Relaxed structures from a DFT study of Ce on Li's site in LiTaO3 (R3c)

They can include metastable forms and reference structures, such as a clean host or a free molecule. Learned potentials proposed many of the starting structures, and made any amorphous part.

A periodic cell (CeLi15O48Ta16, charge +1), relaxed in HSE06 with forces of up to 0.21 eV/Å left:
80
Lattice="5.1374 -8.8982 0 -5.1374 -8.8982 0 -5.1374 -2.9661 -9.201" pbc="T T T"
Li -7.663 -16.302 -9.141
Li -2.593 -16.295 -9.147
Li -5.131 -11.895 -9.141
Ta -2.671 -10.309 -8.457
Ta -5.132 -14.845 -8.437
Ta -7.593 -10.335 -8.443
Ta -5.154 -6.06 -8.443
O -4.175 -19.539 -7.613
O -1.538 -11.639 -7.599
O -4.563 -4.407 -7.619
O -4.117 -16.164 -7.463
O -6.79 -15.04 -7.471
O -4.506 -13.308 -7.454
O -4.262 -10.561 -7.458
O -7.011 -8.835 -7.45
O -4.146 -7.303 -7.45
O -1.631 -15.069 -7.447
O -6.69 -11.678 -7.448
O -1.976 -8.854 -7.425
Li -5.141 -17.837 -6.951
Li -2.544 -13.33 -6.94
Li -2.599 -4.436 -6.925
Li -5.125 -8.902 -6.78
Ta -0.005 -11.868 -6.222
Ta -2.575 -16.322 -6.134
Ta -5.122 -11.865 -6.148
Ta -2.555 -7.412 -6.14
O -1.035 -13.154 -5.277
O -0.59 -10.32 -5.28
O -3.503 -3.217 -5.289
O -3.535 -17.663 -5.181
O -3.22 -14.783 -5.186
O -6.135 -13.195 -5.172
O -3.478 -12.032 -5.181
O -0.9 -7.606 -5.183
O -3.252 -5.892 -5.19
O -5.759 -10.353 -5.121
O -3.543 -8.692 -5.095
O -6.085 -7.621 -5.11
Li -5.136 -14.819 -4.594
Li -0.043 -14.773 -4.63
Li -2.489 -10.36 -4.641
Li -2.576 -1.562 -4.636
Ta -2.588 -13.358 -3.907
Ta -5.134 -8.911 -3.87
Ta -0.002 -8.878 -3.907
Ta -2.551 -4.468 -3.926
O -1.529 -14.614 -2.957
O -1.621 -9.163 -2.961
O -2.006 -2.909 -2.961
O -4.205 -13.541 -2.903
O 0.915 -13.512 -2.939
O -1.885 -11.829 -2.928
O 0.961 -10.237 -2.919
O 0.652 -7.381 -2.903
O -1.585 -5.771 -2.898
O -1.582 -18.007 -2.69
O -4.164 -10.159 -2.71
O -4.555 -7.435 -2.675
Li -2.543 -16.259 -2.263
Li 0.009 -11.872 -2.262
Li -2.551 -7.469 -2.28
Li -0.066 -2.965 -2.29
Ta 0.052 -14.695 -1.624
Ta -2.456 -10.489 -1.608
Ta 2.437 -10.422 -1.625
Ta -0.009 -5.937 -1.607
O -1.174 -15.861 -0.591
O -0.651 -13.235 -0.58
O -3.562 -11.656 -0.556
O 1.526 -11.737 -0.578
O -0.867 -10.597 -0.584
O -2.916 -8.838 -0.631
O -0.95 -7.234 -0.574
O -3.523 -6.16 -0.551
O 1.584 -6.103 -0.574
O -0.645 -4.462 -0.576
O -1.053 -1.966 -0.627
Ce -5.16 -8.879 -0.506
O 1.973 -8.876 -0.548

A periodic cell (CeLi15O48Ta16, charge -1), relaxed in HSE06:
80
Lattice="5.1374 -8.8982 0 -5.1374 -8.8982 0 -5.1374 -2.9661 -9.201" pbc="T T T"
Li -7.667 -16.295 -9.177
Li -2.576 -16.285 -9.144
Li -5.139 -11.885 -9.147
Ta -5.14 -14.854 -8.461
Ta -7.597 -10.356 -8.496
Ta -2.672 -10.327 -8.492
Ta -5.116 -6.082 -8.51
O -4.214 -19.519 -7.615
O -1.557 -11.674 -7.622
O -4.594 -4.424 -7.598
O -4.133 -16.168 -7.479
O -1.638 -15.074 -7.475
O -6.805 -15.043 -7.483
O -4.513 -13.314 -7.453
O -6.711 -11.697 -7.456
O -4.274 -10.564 -7.471
O -4.144 -7.333 -7.472
O -7.044 -8.853 -7.425
O -1.983 -8.886 -7.415
Li -5.136 -17.841 -6.955
Li -2.537 -13.351 -6.938
Li -2.607 -4.449 -6.923
Li -5.145 -8.92 -6.804
Ta 0.013 -11.862 -6.296
Ta -2.538 -16.315 -6.184
Ta -5.122 -11.871 -6.174
Ta -2.554 -7.425 -6.17
O -1.037 -13.133 -5.26
O -0.61 -10.322 -5.288
O -3.495 -3.22 -5.312
O -3.527 -17.65 -5.171
O -3.229 -14.794 -5.2
O -6.129 -13.191 -5.172
O -3.489 -12.03 -5.189
O -0.904 -7.602 -5.207
O -3.259 -5.895 -5.211
O -5.766 -10.354 -5.141
O -3.545 -8.685 -5.092
O -6.072 -7.61 -5.119
Li -2.578 -1.561 -4.674
Li -5.12 -14.817 -4.598
Li -0.035 -14.753 -4.633
Li -2.491 -10.362 -4.64
Ta 0.007 -8.918 -3.97
Ta -2.565 -4.471 -3.952
Ta -2.553 -13.378 -3.946
Ta -5.132 -8.916 -3.878
O -1.527 -14.657 -2.961
O 0.904 -13.521 -2.964
O -1.646 -9.185 -2.997
O -2.02 -2.914 -2.971
O -4.215 -13.562 -2.928
O -1.937 -11.884 -2.883
O 0.949 -10.257 -2.93
O 0.607 -7.415 -2.896
O -1.601 -5.78 -2.92
O -1.594 -18 -2.707
O -4.181 -10.192 -2.747
O -4.526 -7.454 -2.687
Li -2.578 -16.26 -2.292
Li -0.015 -11.898 -2.267
Li -2.521 -7.481 -2.314
Li -0.053 -2.996 -2.313
Ta 0.007 -5.941 -1.656
Ta 0.056 -14.726 -1.632
Ta -2.457 -10.447 -1.646
Ta 2.444 -10.423 -1.644
O -2.904 -8.786 -0.663
O -1.051 -1.971 -0.654
O -1.146 -15.877 -0.562
O -0.649 -13.243 -0.586
O 1.527 -11.724 -0.569
O -0.881 -10.592 -0.572
Ce -5.13 -8.902 -0.588
O 1.95 -8.877 -0.565
O -3.506 -6.131 -0.565
O 1.613 -6.11 -0.608
O -0.657 -4.476 -0.597
O -3.585 -11.648 -0.54
O -0.914 -7.207 -0.545

A periodic cell (CeLi15O48Ta16, charge -1), relaxed in HSE06 with forces of up to 0.16 eV/Å left:
80
Lattice="5.1374 -8.8982 0 -5.1374 -8.8982 0 -5.1374 -2.9661 -9.201" pbc="T T T"
Li -7.661 -16.294 -9.184
Li -2.583 -16.289 -9.158
Li -5.121 -11.895 -9.143
Ta -5.131 -14.86 -8.467
Ta -7.578 -10.349 -8.491
Ta -2.673 -10.321 -8.5
Ta -5.124 -6.084 -8.508
O -4.191 -19.529 -7.617
O -1.55 -11.658 -7.611
O -4.594 -4.424 -7.592
O -4.13 -16.182 -7.48
O -1.641 -15.079 -7.473
O -6.808 -15.042 -7.497
O -6.705 -11.697 -7.459
O -4.278 -10.568 -7.478
O -4.15 -7.327 -7.471
O -4.519 -13.328 -7.441
O -7.03 -8.858 -7.433
O -2.001 -8.891 -7.399
Li -5.144 -17.849 -6.972
Li -2.538 -13.348 -6.956
Li -2.597 -4.453 -6.923
Li -5.133 -8.927 -6.8
Ta 0.014 -11.868 -6.271
Ta -2.547 -16.311 -6.185
Ta -5.111 -11.867 -6.183
Ta -2.547 -7.416 -6.182
O -1.032 -13.14 -5.26
O -0.609 -10.322 -5.288
O -3.495 -3.212 -5.305
O -3.522 -17.659 -5.172
O -3.236 -14.797 -5.2
O -6.133 -13.184 -5.163
O -3.474 -12.027 -5.192
O -0.892 -7.601 -5.207
O -3.261 -5.886 -5.212
O -5.755 -10.343 -5.136
O -3.549 -8.669 -5.077
O -6.077 -7.609 -5.119
Li -7.696 -10.464 -4.666
Li -2.497 -10.347 -4.652
Li -5.127 -14.812 -4.608
Li -0.03 -14.761 -4.636
Ta -2.567 -13.376 -3.95
Ta 0.013 -8.903 -3.973
Ta -2.559 -4.489 -3.962
Ta -5.13 -8.913 -3.896
O -1.536 -14.649 -2.966
O 0.896 -13.525 -2.967
O -1.637 -9.179 -2.988
O -2.036 -2.926 -2.951
O -4.224 -13.554 -2.929
O -1.925 -11.881 -2.879
O 0.945 -10.256 -2.931
O 0.624 -7.409 -2.9
O -1.602 -5.796 -2.917
O -1.592 -18.006 -2.708
O -4.175 -10.17 -2.728
O -4.551 -7.452 -2.679
Li -2.562 -16.266 -2.29
Li 0 -11.904 -2.266
Li -2.548 -7.49 -2.313
Li -0.064 -2.98 -2.317
Ta -2.435 -10.458 -1.655
Ta 2.438 -10.427 -1.658
Ta 0.005 -5.939 -1.663
Ta 0.051 -14.712 -1.645
O -1.151 -15.854 -0.563
O -0.651 -13.234 -0.597
O 1.524 -11.734 -0.572
O -0.87 -10.583 -0.59
O 1.957 -8.888 -0.56
O -2.932 -8.815 -0.644
O -0.925 -7.226 -0.556
O -3.514 -6.146 -0.564
O 1.604 -6.104 -0.61
O -0.655 -4.476 -0.597
O -1.065 -1.97 -0.644
O -3.583 -11.634 -0.548
Ce -5.163 -8.892 -0.512

A periodic cell (CeLi15O48Ta16, charge +3), relaxed in DD-RSH-CAM:
80
Lattice="5.1374 -8.8982 0 -5.1374 -8.8982 0 -5.1374 -2.9661 -9.201" pbc="T T T"
Li -7.661 -16.298 -9.168
Li -2.598 -16.289 -9.17
Li -5.136 -11.908 -9.17
Ta -7.565 -10.325 -8.46
Ta -2.686 -10.289 -8.46
Ta -5.156 -6.086 -8.462
Ta -5.136 -14.831 -8.412
O -4.179 -19.581 -7.676
O -1.497 -11.625 -7.668
O -4.592 -4.377 -7.681
O -4.113 -16.132 -7.472
O -6.774 -15.061 -7.475
O -1.617 -15.087 -7.469
O -4.515 -13.289 -7.48
O -6.67 -11.655 -7.466
O -4.232 -10.577 -7.457
O -7.038 -8.838 -7.458
O -1.975 -8.844 -7.474
O -4.131 -7.277 -7.455
Li -5.139 -17.835 -6.984
Li -7.734 -13.325 -6.984
Li -2.533 -13.334 -6.98
Li -5.134 -8.901 -6.774
Ta 0.001 -11.868 -6.208
Ta -2.576 -16.322 -6.137
Ta -5.124 -11.875 -6.138
Ta -2.565 -7.406 -6.137
O -1.037 -13.142 -5.294
O -0.578 -10.321 -5.298
O -3.506 -3.23 -5.296
O -3.553 -17.641 -5.192
O -3.199 -14.79 -5.19
O -6.13 -13.176 -5.184
O -3.491 -12.058 -5.19
O -0.931 -7.623 -5.184
O -3.217 -5.892 -5.196
O -5.738 -10.35 -5.128
O -3.571 -8.697 -5.125
O -6.09 -7.645 -5.122
Li -0.041 -14.783 -4.662
Li -7.72 -10.446 -4.674
Li -2.5 -10.372 -4.665
Li -5.133 -14.832 -4.619
Ta -2.589 -13.38 -3.921
Ta -5.136 -8.9 -3.86
Ta -0.015 -8.869 -3.923
Ta -2.532 -4.453 -3.923
O -1.509 -14.602 -2.953
O -1.612 -9.18 -2.953
O -2.002 -2.903 -2.959
O -4.186 -13.568 -2.91
O 0.939 -13.538 -2.93
O -1.916 -11.833 -2.935
O 0.983 -10.215 -2.926
O 0.622 -7.383 -2.912
O -1.565 -5.739 -2.907
O -1.538 -18.009 -2.704
O -4.177 -10.127 -2.703
O -4.547 -7.455 -2.703
Li -2.532 -16.273 -2.291
Li 0 -11.865 -2.302
Li -2.548 -7.469 -2.295
Li -0.053 -2.96 -2.297
Ta 0.055 -14.671 -1.63
Ta -2.451 -10.508 -1.632
Ta 2.408 -10.424 -1.633
Ta 0.003 -5.938 -1.633
O -1.092 -15.98 -0.626
O -0.628 -13.257 -0.59
O 1.529 -11.714 -0.588
O -3.572 -11.633 -0.574
O -0.89 -10.618 -0.587
O -3.016 -8.851 -0.632
O 2.004 -8.877 -0.581
O -0.98 -7.22 -0.603
O -3.541 -6.176 -0.576
O 1.609 -6.142 -0.604
O -0.614 -4.433 -0.608
O -1.018 -1.86 -0.629
Ce -5.137 -8.898 -0.408

A periodic cell (CeLi15O48Ta16, charge +2, net moment 1 μB), relaxed in DD-RSH-CAM with forces of up to 0.11 eV/Å left:
80
Lattice="5.1374 -8.8982 0 -5.1374 -8.8982 0 -5.1374 -2.9661 -9.201" pbc="T T T"
Li -7.673 -16.294 -9.175
Li -2.594 -16.304 -9.176
Li -5.126 -11.898 -9.177
Ta -7.582 -10.341 -8.459
Ta -2.67 -10.294 -8.459
Ta -5.161 -6.073 -8.459
Ta -5.137 -14.831 -8.418
O -4.147 -19.562 -7.61
O -1.529 -11.603 -7.602
O -4.597 -4.413 -7.622
O -4.119 -16.137 -7.474
O -6.776 -15.054 -7.476
O -1.625 -15.086 -7.464
O -4.506 -13.291 -7.482
O -6.669 -11.664 -7.459
O -4.237 -10.576 -7.467
O -7.036 -8.834 -7.47
O -1.97 -8.838 -7.467
O -4.13 -7.283 -7.461
Li -5.134 -17.842 -6.968
Li -7.745 -13.327 -6.969
Li -2.529 -13.327 -6.963
Li -5.136 -8.902 -6.804
Ta 0.001 -11.868 -6.217
Ta -2.573 -16.321 -6.145
Ta -5.128 -11.875 -6.146
Ta -2.563 -7.412 -6.143
O -1.041 -13.137 -5.283
O -0.572 -10.319 -5.286
O -3.507 -3.237 -5.286
O -3.546 -17.642 -5.193
O -3.197 -14.79 -5.193
O -6.129 -13.178 -5.186
O -3.494 -12.051 -5.192
O -0.929 -7.621 -5.187
O -3.221 -5.898 -5.198
O -5.741 -10.349 -5.141
O -3.569 -8.701 -5.135
O -6.087 -7.643 -5.134
Li -0.047 -14.778 -4.657
Li -2.492 -10.37 -4.655
Li -2.583 -1.555 -4.665
Li -5.13 -14.832 -4.606
Ta -2.588 -13.361 -3.919
Ta -5.137 -8.902 -3.87
Ta -0.001 -8.878 -3.921
Ta -2.547 -4.461 -3.922
O -1.511 -14.596 -2.969
O -1.606 -9.179 -2.971
O -2.005 -2.908 -2.976
O -4.189 -13.56 -2.912
O 0.936 -13.533 -2.93
O -1.912 -11.829 -2.933
O 0.981 -10.22 -2.924
O 0.632 -7.383 -2.915
O -1.571 -5.747 -2.909
O -1.55 -18.027 -2.739
O -4.158 -10.13 -2.735
O -4.557 -7.44 -2.73
Li -2.53 -16.27 -2.291
Li -0.002 -11.863 -2.3
Li -2.545 -7.471 -2.292
Li -0.056 -2.963 -2.294
Ta 0.028 -14.673 -1.62
Ta -2.445 -10.478 -1.618
Ta 2.424 -10.447 -1.624
Ta 0.003 -5.939 -1.621
O -1.156 -15.882 -0.641
O -0.635 -13.235 -0.598
O 1.515 -11.731 -0.595
O -3.574 -11.614 -0.57
O -0.869 -10.621 -0.593
O 2.025 -8.886 -0.578
O -2.894 -8.837 -0.649
O -0.956 -7.207 -0.586
O -3.559 -6.188 -0.573
O 1.591 -6.128 -0.589
O -0.615 -4.456 -0.594
O -1.067 -1.965 -0.644
Ce -5.144 -8.899 -0.463

A periodic cell (CeLi15O48Ta16, charge +1), relaxed in DD-RSH-CAM with forces of up to 0.13 eV/Å left:
80
Lattice="5.1374 -8.8982 0 -5.1374 -8.8982 0 -5.1374 -2.9661 -9.201" pbc="T T T"
Li -7.65 -16.32 -9.142
Li -2.583 -16.274 -9.141
Li -5.154 -11.892 -9.144
Ta -5.139 -14.838 -8.423
Ta -7.607 -10.33 -8.448
Ta -2.675 -10.324 -8.45
Ta -5.14 -6.048 -8.446
O -4.185 -19.541 -7.631
O -1.536 -11.643 -7.615
O -4.564 -4.398 -7.634
O -4.107 -16.134 -7.454
O -6.781 -15.069 -7.459
O -1.612 -15.081 -7.447
O -4.527 -13.297 -7.447
O -6.687 -11.652 -7.442
O -4.248 -10.572 -7.442
O -1.987 -8.859 -7.434
O -7.037 -8.843 -7.441
O -4.142 -7.281 -7.44
Li -5.141 -17.822 -6.958
Li -7.726 -13.334 -6.936
Li -2.549 -13.341 -6.944
Li -5.133 -8.898 -6.777
Ta -0.004 -11.867 -6.247
Ta -2.564 -16.32 -6.127
Ta -5.132 -11.862 -6.133
Ta -2.564 -7.423 -6.128
O -1.04 -13.136 -5.286
O -0.573 -10.323 -5.29
O -3.514 -3.232 -5.295
O -3.548 -17.64 -5.172
O -3.202 -14.785 -5.179
O -6.142 -13.181 -5.171
O -3.495 -12.052 -5.171
O -0.923 -7.621 -5.172
O -3.227 -5.897 -5.182
O -5.748 -10.366 -5.101
O -3.551 -8.697 -5.098
O -6.094 -7.631 -5.107
Li -2.587 -1.559 -4.654
Li -5.135 -14.821 -4.603
Li -0.041 -14.768 -4.645
Li -2.485 -10.372 -4.65
Ta -2.576 -13.364 -3.905
Ta -0.008 -8.887 -3.906
Ta -2.558 -4.453 -3.916
Ta -5.134 -8.903 -3.841
O -1.617 -9.189 -2.954
O -2.018 -2.896 -2.958
O -1.51 -14.605 -2.95
O -4.182 -13.57 -2.896
O 0.932 -13.523 -2.928
O -1.898 -11.839 -2.92
O 0.967 -10.224 -2.911
O 0.615 -7.388 -2.896
O -1.573 -5.734 -2.894
O -1.597 -18.005 -2.69
O -4.157 -10.178 -2.686
O -4.528 -7.412 -2.685
Li -2.565 -16.244 -2.276
Li 0.008 -11.873 -2.261
Li -2.523 -7.462 -2.283
Li -0.061 -2.987 -2.29
Ta 0.061 -14.706 -1.607
Ta -2.473 -10.499 -1.602
Ta 2.435 -10.415 -1.614
Ta -0.009 -5.935 -1.598
Ce -5.157 -8.881 -0.718
O -1.168 -15.895 -0.598
O -0.623 -13.246 -0.557
O -3.549 -11.684 -0.55
O 1.522 -11.707 -0.559
O -0.888 -10.61 -0.563
O 1.963 -8.866 -0.55
O -2.951 -8.833 -0.631
O -0.971 -7.219 -0.578
O 1.579 -6.131 -0.57
O -0.624 -4.449 -0.579
O -1.031 -1.938 -0.63
O -3.507 -6.134 -0.548

A periodic cell (CeLi15O48Ta16, charge +1), relaxed in DD-RSH-CAM with forces of up to 0.10 eV/Å left:
80
Lattice="5.1374 -8.8982 0 -5.1374 -8.8982 0 -5.1374 -2.9661 -9.201" pbc="T T T"
Li -7.657 -16.299 -9.154
Li -2.596 -16.291 -9.158
Li -5.138 -11.901 -9.154
Ta -2.673 -10.306 -8.458
Ta -5.133 -14.843 -8.427
Ta -7.594 -10.336 -8.449
Ta -5.154 -6.065 -8.447
O -4.159 -19.553 -7.602
O -1.533 -11.615 -7.587
O -4.589 -4.408 -7.617
O -4.111 -16.146 -7.456
O -6.776 -15.052 -7.468
O -4.516 -13.305 -7.463
O -6.68 -11.664 -7.452
O -4.248 -10.573 -7.457
O -1.621 -15.086 -7.447
O -1.991 -8.85 -7.433
O -7.029 -8.84 -7.446
O -4.14 -7.285 -7.446
Li -5.145 -17.835 -6.962
Li -7.733 -13.335 -6.94
Li -2.545 -13.335 -6.948
Li -5.126 -8.906 -6.789
Ta -0.003 -11.867 -6.216
Ta -2.575 -16.325 -6.133
Ta -5.127 -11.867 -6.145
Ta -2.559 -7.418 -6.136
O -1.038 -13.138 -5.271
O -0.576 -10.321 -5.275
O -3.51 -3.228 -5.284
O -3.54 -17.649 -5.174
O -3.198 -14.787 -5.183
O -6.141 -13.185 -5.171
O -3.49 -12.049 -5.178
O -0.91 -7.621 -5.181
O -3.236 -5.893 -5.184
O -5.74 -10.363 -5.141
O -3.534 -8.678 -5.102
O -6.095 -7.633 -5.109
Li -2.491 -10.362 -4.653
Li -5.134 -14.823 -4.611
Li -0.044 -14.776 -4.64
Li -2.568 -1.563 -4.648
Ta -2.59 -13.359 -3.907
Ta -5.136 -8.913 -3.875
Ta -0.004 -8.875 -3.91
Ta -2.546 -4.466 -3.927
O -1.524 -14.595 -2.952
O -1.61 -9.175 -2.958
O -2.019 -2.911 -2.959
O -4.194 -13.557 -2.903
O 0.929 -13.522 -2.931
O -1.905 -11.831 -2.92
O 0.961 -10.222 -2.908
O 0.633 -7.384 -2.901
O -1.577 -5.751 -2.895
O -1.585 -18.028 -2.673
O -4.155 -10.143 -2.707
O -4.579 -7.431 -2.645
Li -2.54 -16.262 -2.266
Li 0.005 -11.874 -2.273
Li -2.556 -7.472 -2.28
Li -0.066 -2.961 -2.291
Ta 0.051 -14.692 -1.627
Ta -2.456 -10.482 -1.609
Ta 2.433 -10.419 -1.629
Ta -0.007 -5.938 -1.609
O -1.168 -15.858 -0.585
O -0.637 -13.234 -0.576
O 1.517 -11.726 -0.577
O -3.565 -11.632 -0.555
O -0.877 -10.611 -0.581
O -2.907 -8.839 -0.631
O -0.964 -7.211 -0.578
O 1.579 -6.126 -0.58
O -0.619 -4.457 -0.581
O -1.064 -1.969 -0.623
Ce -5.166 -8.882 -0.502
O 1.99 -8.884 -0.54
O -3.54 -6.166 -0.543

A periodic cell (CeLi15O48Ta16, charge -1), relaxed in DD-RSH-CAM:
80
Lattice="5.1374 -8.8982 0 -5.1374 -8.8982 0 -5.1374 -2.9661 -9.201" pbc="T T T"
Li -7.658 -16.306 -9.189
Li -2.573 -16.276 -9.151
Li -5.155 -11.89 -9.157
Ta -5.148 -14.853 -8.459
Ta -7.598 -10.351 -8.498
Ta -2.676 -10.334 -8.49
Ta -5.106 -6.083 -8.516
O -4.213 -19.533 -7.625
O -1.555 -11.663 -7.627
O -4.605 -4.413 -7.614
O -4.126 -16.148 -7.471
O -6.797 -15.065 -7.472
O -1.628 -15.089 -7.474
O -6.706 -11.677 -7.453
O -4.261 -10.579 -7.465
O -4.144 -7.308 -7.452
O -4.535 -13.312 -7.448
O -7.063 -8.856 -7.42
O -2.006 -8.887 -7.415
Li -5.137 -17.839 -6.973
Li -2.537 -13.362 -6.955
Li -2.597 -4.452 -6.933
Li -5.148 -8.924 -6.812
Ta 0.017 -11.865 -6.305
Ta -2.538 -16.31 -6.185
Ta -5.124 -11.874 -6.169
Ta -2.557 -7.431 -6.162
O -1.037 -13.12 -5.26
O -0.589 -10.322 -5.295
O -3.503 -3.233 -5.309
O -3.534 -17.633 -5.165
O -3.212 -14.796 -5.197
O -6.139 -13.177 -5.165
O -3.498 -12.049 -5.186
O -0.914 -7.616 -5.201
O -3.236 -5.896 -5.201
O -5.747 -10.356 -5.139
O -3.547 -8.676 -5.083
O -6.084 -7.624 -5.112
Li -0.032 -14.755 -4.652
Li -7.712 -10.458 -4.695
Li -2.485 -10.367 -4.655
Li -5.116 -14.818 -4.612
Ta 0.005 -8.918 -3.976
Ta -2.546 -13.378 -3.947
Ta -5.135 -8.915 -3.875
Ta -2.566 -4.468 -3.947
O -1.514 -14.647 -2.952
O 0.917 -13.538 -2.956
O -1.635 -9.207 -2.995
O -2.033 -2.908 -2.958
O -4.203 -13.584 -2.926
O -1.967 -11.892 -2.873
O 0.955 -10.241 -2.919
O 0.58 -7.414 -2.89
O -1.594 -5.759 -2.912
O -1.595 -18.005 -2.689
O -4.178 -10.182 -2.731
O -4.531 -7.452 -2.678
Li -2.586 -16.255 -2.306
Li -0.024 -11.902 -2.274
Li -2.511 -7.483 -2.327
Li -0.046 -3.001 -2.317
Ta 0.01 -5.939 -1.66
Ta 0.056 -14.73 -1.63
Ta -2.463 -10.442 -1.647
Ta 2.436 -10.42 -1.642
Ce -5.118 -8.893 -0.657
O -2.909 -8.773 -0.664
O -1.139 -15.901 -0.554
O -0.631 -13.249 -0.572
O 1.522 -11.709 -0.563
O -0.9 -10.609 -0.555
O 1.946 -8.877 -0.562
O -3.514 -6.134 -0.557
O 1.611 -6.135 -0.608
O -0.635 -4.455 -0.607
O -1.046 -1.935 -0.645
O -3.588 -11.658 -0.528
O -0.928 -7.182 -0.537

A periodic cell (CeLi15O48Ta16, charge -1), relaxed in DD-RSH-CAM with forces of up to 0.10 eV/Å left:
80
Lattice="5.1374 -8.8982 0 -5.1374 -8.8982 0 -5.1374 -2.9661 -9.201" pbc="T T T"
Li -2.586 -16.28 -9.166
Li -5.128 -11.9 -9.155
Ta -5.135 -14.856 -8.461
Ta -7.583 -10.351 -8.492
Ta -2.673 -10.323 -8.497
Ta -5.118 -6.085 -8.509
O -4.178 -19.542 -7.61
O -1.544 -11.637 -7.605
O -4.618 -4.423 -7.592
O -4.125 -16.162 -7.475
O -6.796 -15.059 -7.49
O -1.632 -15.095 -7.471
O -6.695 -11.678 -7.459
O -4.263 -10.581 -7.472
O -4.15 -7.309 -7.458
O -4.531 -13.322 -7.448
O -7.046 -8.86 -7.431
O -2.016 -8.883 -7.41
Li -5.142 -17.848 -6.991
Li -2.537 -13.355 -6.974
Li -7.724 -13.353 -6.935
Li -5.137 -8.933 -6.801
Ta 0.016 -11.87 -6.274
Ta -2.547 -16.309 -6.181
Ta -5.116 -11.867 -6.173
Ta -2.551 -7.424 -6.174
O -1.033 -13.125 -5.253
O -0.59 -10.325 -5.288
O -3.504 -3.225 -5.301
O -3.529 -17.645 -5.168
O -3.218 -14.798 -5.197
O -6.138 -13.177 -5.166
O -3.483 -12.044 -5.186
O -0.904 -7.615 -5.2
O -3.241 -5.891 -5.208
O -5.748 -10.361 -5.149
O -3.536 -8.669 -5.085
O -6.092 -7.617 -5.119
Li -7.694 -10.463 -4.689
Li -2.49 -10.351 -4.668
Li -5.12 -14.814 -4.628
Li -0.027 -14.765 -4.649
Ta -2.565 -13.375 -3.95
Ta 0.012 -8.901 -3.976
Ta -2.557 -4.485 -3.959
Ta -5.134 -8.911 -3.894
O -1.53 -14.633 -2.959
O 0.91 -13.532 -2.959
O -1.626 -9.194 -2.988
O -4.213 -13.573 -2.928
O -1.943 -11.893 -2.867
O 0.942 -10.24 -2.923
O 0.604 -7.41 -2.896
O -1.595 -5.775 -2.91
O -2.046 -2.927 -2.948
O -1.6 -18.02 -2.695
O -4.16 -10.162 -2.716
O -4.561 -7.441 -2.655
Li -2.562 -16.268 -2.302
Li -0.005 -11.902 -2.273
Li -2.552 -7.491 -2.321
Li -0.054 -2.98 -2.321
Ta -2.438 -10.451 -1.66
Ta 2.433 -10.427 -1.665
Ta 0.006 -5.939 -1.664
Ta 0.05 -14.708 -1.646
O -1.147 -15.854 -0.561
O -0.638 -13.232 -0.593
O 1.514 -11.72 -0.57
O -0.885 -10.597 -0.58
O 1.97 -8.891 -0.555
O -2.923 -8.811 -0.638
O -0.94 -7.204 -0.557
O -3.53 -6.152 -0.554
O 1.595 -6.125 -0.61
O -0.633 -4.469 -0.601
O -1.075 -1.969 -0.635
O -3.592 -11.619 -0.537
Ce -5.165 -8.896 -0.529
Li -2.517 -13.326 -0.002
